With DFT (PBEsol), we obtain for InGaNSb in R3m, No. 160 (remark: doubtful) an avg. Fermi velocity vF of 4.108 10⁵ m/s. With DFT (PBE), we obtain for a neutral S vacancy in a sheet of GeSSe (36-atom cell, from the pure elements) (remark: doubtful) an E_form of 0.31 eV. With r2SCAN meta-GGA, we obtain for a neutral Ga-on-As antisite (site 2 of 2) in Al3Ga3As4Bi2 in Cm (48-atom cell, from the pure elements) (remark: doubtful) an E_form of 2.15 eV. Calculations on the (111) LuGa₃ surface in Pm-3m, No. 221 (4.9 Å film) with MACE-MPA-0 (machine-learned potential) yield a surface energy σ of 0.88 J/m2. Calculations on Sr2HfZrO6 in R3m with DFT (PBE) yield a heat of formation of -3.33 eV/atom. Calculations on MgHgSe2 in P3m1 with HSE06@PBE yield a calculated direct band gap of 1.182 eV. With rSCAN, we obtain for the (110) ZrPtSi surface in F-43m, No. 216 (4.3 Å film) (remark: doubtful: it includes the strain energy of another functional's geometry) a surface energy σ of 2.02 J/m2. Calculations on the (110) surface of Mn2CoNi in P4/mmm (8.1 Å film) with DFT (PBEsol) yield a net magnetic moment μ of 2.07 μ_B/atom. Measurements on Bi (R-3m) find a density of 9.78 g/cm³ (printed as specific gravity). Calculations on simple cubic Bi with r2SCAN meta-GGA yield a lattice parameter a of 3.252 Å, a mass density of 10.09 g/cm3, an avg. NN distance rNN of 3.252 Å and an average distance between Bi and its 6 nearest neighbours of 3.252 Å. With DFT (PBE), we obtain for the (110) pyrite-type ZnSe₂ surface (4.5 Å film) an ionization potential of 5.33 eV. With DFT-LDA, we obtain for the (100) ordered W₀.₅Mo₀.₅Si₂ surface in C2/m, No. 12 (7.8 Å film) an avg. NN distance rNN of 2.512 Å, a geometric slab thickness excluding atomic radii of 6.252 Å and a minimum distance between any two atoms of 2.499 Å. With LDA (VWN), we obtain for ordered In₀.₅Ga₀.₅S in R3m, No. 160 a conduction-band effective mass of 0.13 m₀. With DFT (PBEsol), we obtain for the (100) TiMoGe₂Si₂ surface in C2, No. 5 (6.3 Å film) (remark: doubtful: it includes the strain energy of another functional's geometry) a surface energy σ of 1.86 J/m2. With r2SCAN meta-GGA, we obtain for an I substitutional on S (site 2 of 2) in ordered CdS₀.₄Se₀.₂Te₀.₄ in Cm, No. 8 (1 in 6) a substitutional energy of 1.02 eV. Calculations on Si₈C₇Ge in Pm, No. 6 with PBE+D3(BJ) yield a mean density of states in a window of roughly ±0.4 eV centred on EF of 0.083 states/eV per atom. With DFT (PBE), we obtain for a Ga substitutional on Pb in PbSnSSe in Pmm2, No. 25 (25% Ga) a lattice parameter a of 4.174 Å, a b-axis lattice constant of 5.976 Å, a unit cell dimension c of 4.346 Å, a mean dopant-site bond length (CN = 6) of 2.949 Å and a lattice volume change on a per-atom basis of -4.109 %. With DFT (PBEsol), we obtain for a Ba substitutional on La in LaMnSi₂ in Cmcm, No. 63 (under -1% of biaxial strain in the (010) plane, 1 in 8) (remark: doubtful) a substitutional energy of 1.85 eV. With mBJ, we obtain for CdSnAsP in Cc, No. 9 a conduction-band effective mass of 0.07 m₀. Calculations on the (010) HfPtSi₂ surface in Pmc2₁, No. 26 (13.6 Å film) with r2SCAN meta-GGA yield a WF of 3.48 eV. With PBE0@PBE, we obtain for the (010) ordered In₀.₆Al₀.₂Ga₀.₂As surface in Cm, No. 8 (4.2 Å film) a calculated direct band gap of 2.893 eV. Calculations on the (10-10) NiAs-type CrSb surface in P6₃/mmc, No. 194 (10.1 Å film) with AM05 yield a WF of 4.64 eV. In the lab, bulk GaN (sphalerite, F-43m) shows a band gap of 3.27 eV. With HSE06@PBE, we obtain for the (110) zinc blende GaN surface in F-43m, No. 216 (11.1 Å film) a calculated direct band gap of 2.823 eV. With DFT (PBEsol), we obtain for a sheet of GaSe (under +2% of biaxial strain in its plane) a lattice parameter a of 3.827 Å and a distance between the outermost atomic planes of 4.739 Å. Calculations on Br substituting for O (site 6 of 6) in MgZnO2 in P3m1 (1 in 18) with SevenNet-l3i5 (machine-learned potential) yield a substitutional energy of 2.40 eV. In experiments on bulk Sb2SeTe2 (R-3m), the band gap is 0.34 eV (296 K, optical transmission). With PW91, we obtain for a sheet of tetradymite-type Sb2SeTe2 in R-3m (1 layer) a calculated band gap of 0.68 eV. With DFT (PBEsol), we obtain for the (111) surface of Cs2ZrI6 in Fm-3m (13.3 Å film) a conduction band minimum below the vacuum level of 3.79 eV. Calculations on SnGe₂C₃ in Imm2, No. 44 with DFT (PBEsol) yield a lattice parameter a of 3.329 Å, a b-axis lattice constant of 10.01 Å, a unit cell dimension c of 4.731 Å, a mass density of 6.321 g/cm3, an avg. NN distance rNN of 2.003 Å and a smallest separation between two non-hydrogen atoms of 1.972 Å. Calculations on the (001) ZnTa₂O₆ surface in C2, No. 5 (17.5 Å film) with DFT (PBE) yield a conduction band minimum below the vacuum level of 2.09 eV. Calculations on a neutral Ni-on-Zn antisite in L10 NiZn in P4/mmm (under +3% of biaxial strain in the (001) plane, 32-atom cell, Zn-rich) with DFT (PBE) yield an E_form of 1.06 eV. Calculations on a sheet of H₂MgO₂ with r2SCAN meta-GGA yield an ionization potential of 4.75 eV. With DFT-LDA, we obtain for the (0001) surface of hexagonal Na3Bi in P63/mmc (9.6 Å film) an ionization potential of 2.64 eV. With rev-vdW-DF2, we obtain for the (110) LiPdGa₂ surface in Fm-3m, No. 225 (8.8 Å film) a mean density of states in a window of roughly ±0.2 eV centred on EF of 0.358 states/eV per atom.